Benchmark for Na2Nb4O11 (Cc)

Volume: calculated: r2SCAN 12.16 Å³/atom | measured: 12.04 Å³/atom (300 K, diffraction)